DFT results

crystal & space group & system & theory & remark & result & measured \\
\hline
As8 In1 Pb1 Si2 Zn4 & Amm2, orthorhombic & +2% [010] uniaxial strain & DFT (PBEsol) & - & electronic density of states near the Fermi level (within about 0.4 eV) 0.310 states/eV per atom; energy relative to the unstrained structure 1.678 meV per atom; axial stress under uniaxial loading (tensile positive) 1.423 GPa & - \\
Ag1 La2 Rh3 & R3̄m, rhombohedral & - & PET-MAD-S 1.6 (machine-learned potential) & without LO-TO splitting & maximum zone-center phonon frequency (no LO-TO splitting) 240 cm⁻¹ & - \\
Ag1 Be1 Na1 Se4 Si1 & I4̄, tetragonal & I4̄ atomic arrangement with 100% mixed pairs & PET-OMat-S (machine-learned potential) & - & mean atomic volume 23.6 Å³ per atom & - \\
Ag1 Cu5 Ti2 W2 & P4mm, tetragonal & - & r2SCAN+rVV10 & - & total magnetic moment per atom 0.06 μB per atom & - \\
Al1 Mn1 Rh2 & P4/mmm, tetragonal & - & PBEsol+SOC & - & calculated energy gap 0.00 eV & - \\
Fe9 Se10 & P1̄, triclinic & - & DFT (PBEsol) & doubtful & mean atomic volume 18.2 Å³ per atom & - \\
Cs2 F6 N1 Na1 & Fm3̄m, cubic & - & evGW0+BSE & - & binding energy Eb of the lowest-energy direct exciton 2.434 eV; lowest bright exciton energy 4.154 eV; RI at 589 nm (incl. excitons) 1.754 & - \\
hexagonal zirconium ruthenium phosphide & - & - & DFT (PBEsol) & - & mean atomic volume 14.9 Å³ per atom & - \\
Be1 Cd4 Mg1 S6 & Cm, monoclinic & constrained to the MgBeHg₄S₆ lattice & r2SCAN meta-GGA & - & me* 0.22 m₀ & - \\
N1 Ti4 & Cmce, orthorhombic & - & DFT (PBEsol) & - & electronic density of states near the Fermi level (within about 0.2 eV) 0.706 states/eV per atom & - \\
C8 Mo1 Si6 Ti1 & R3m, rhombohedral & under 20 GPa & r2SCAN meta-GGA & - & unit-cell parameter a 3.027 Å; c-axis lattice parameter 61.40 Å; density ρ 4.176 g/cm3; mean NN distance 1.857 Å; min. Ti–1NN distance 1.934 Å; d_max from Ti to its first coordination shell 2.040 Å & - \\
Cr1 O8 Rb1 Te2 & P3̄, trigonal & - & DFT (PBEsol) & doubtful: the gap is so narrow that the bands may be inverted & me* 0.57 m₀ & - \\
ordered Sc₀.₅Al₀.₅N & C2/m, monoclinic & - & PET-MAD-S 1.6 (machine-learned potential) & - & mean atomic volume 9.8 Å³ per atom & - \\
Se8 Ta2 V1 W1 & P3m1, trigonal & - & r2SCAN+rVV10 & - & density ρ 7.873 g/cm3; mean NN distance 2.557 Å; unit-cell parameter a 3.393 Å; c-axis lattice parameter 25.98 Å; mean distance between the selenium site and the 3 closest atoms 2.557 Å & - \\
In2Ga5PSb6 & R3m & at 1 GPa & optPBE-vdW & - & calculated energy gap 0.00 eV & - \\
Hf3S4SeTe & P3m1 & +0.8% biaxial strain in the (0001) plane & DFT-LDA & - & electronic density of states near the Fermi level (within about 0.2 eV) 0.202 states/eV per atom & - \\
CoNiSi2 & P21 & +3.6% biaxial strain in the (010) plane, other dimensions held & DFT (PBEsol) & - & energy relative to the unstrained structure 39.31 meV per atom; average in-plane stress (tensile positive) 14.89 GPa & - \\
Co4 In1 Pt5 & P4/mmm, tetragonal & - & LDA (VWN) & - & total magnetic moment per atom 0.89 μB per atom & - \\
Au1 O1 S1 Y1 & Cmme, orthorhombic & - & SevenNet-0 (machine-learned potential) & - & incompressibility 87 GPa & - \\
Hf4 S9 Se1 Sn1 & P3m1, trigonal & under 2 GPa & rev-vdW-DF2 & - & mean atomic volume 21.3 Å³ per atom & - \\
Heusler TiCu₂Al & - & - & r2SCAN meta-GGA & - & unit-cell parameter a 5.980 Å; density ρ 6.271 g/cm3; mean NN distance 2.590 Å & a = 6.024 Å (diffraction) \\
Ag1 Li3 Lu4 Se8 & P3̄m1, trigonal & - & mBEEF & - & mean atomic volume 22.4 Å³ per atom & - \\
ordered HfIrCoGa₀.₅Al₀.₅ & P4̄m2, tetragonal & (001)-plane biaxial strain: -1.6% & r2SCAN meta-GGA & doubtful & total magnetic moment per atom 0.25 μB per atom & - \\
ordered In₂Se₀.₅S₀.₅ & R3̄m, rhombohedral & under 1 GPa & r2SCAN meta-GGA & - & mean atomic volume 25.7 Å³ per atom & - \\
Mo2 Si4 Ta1 Ti1 & Pmm2, orthorhombic & (100)-plane biaxial strain: -1.2% & r2SCAN meta-GGA & - & d_max from Si to its first coordination shell 3.158 Å; relative change in the (100) interplanar spacing 1.136 % & - \\
MnRuRhGa & R3m & - & rMS-RPBEl & - & electronic density of states near the Fermi level (within about 0.4 eV) 0.536 states/eV per atom; maximum site-projected spin moment 3.346 μ_B & - \\
As4 Tb3 Zr1 & Cmmm, orthorhombic & - & HSE06 hybrid DFT & - & total magnetic moment per atom 2.26 μB per atom & - \\
C₁₁H₁₂FIN₄O₃ & P1, triclinic & under 1 GPa & r2SCAN+rVV10 & - & harmonic mean of the directional hole effective masses 2.063 m₀ & - \\
Mg5 S1 Se5 Zn1 & R3, rhombohedral & - & evGW0@r2SCAN & - & calculated energy gap 4.38 eV & - \\
lithium arsenate & P4̄3n, cubic & (001)-plane biaxial strain: +1.5% & LAK & - & median photon energy hν for optical transitions 11.32 eV & - \\
L12 FePd₃ & - & treated as non-magnetic & WC & - & electronic density of states near the Fermi level (within about 0.4 eV) 2.207 states/eV per atom; ΔE relative to the FM-initialized calculation 1375 meV per Fe atom & - \\
Bi2 O6 Te1 & Aea2, orthorhombic & - & DSH & - & calculated Eg^dir 3.392 eV; median photon energy hν for optical transitions 8.972 eV & - \\